First-principles data

Formula	Space group	Method	Result	experimental value
pyrochlore Cd2Os2O7	-	GGA-PBEsol	lattice constant a 10.19 Å; density 9.014 g/cm³; mean distance to the nearest neighbour 2.006 Å; shortest distance from Cd to its first shell of neighbours 2.206 Å; longest distance from Cd to its first shell of neighbours 2.206 Å	a = 10.165 Å (pyrochlore, single crystal, 295 K, single-crystal X-ray diffraction)
Zn2PbAs	Pm, monoclinic	GGA-PBE	density of states within about 0.2 eV of the Fermi level 0.443 states/eV per atom; mean Fermi velocity 7.877 10⁵ m/s	-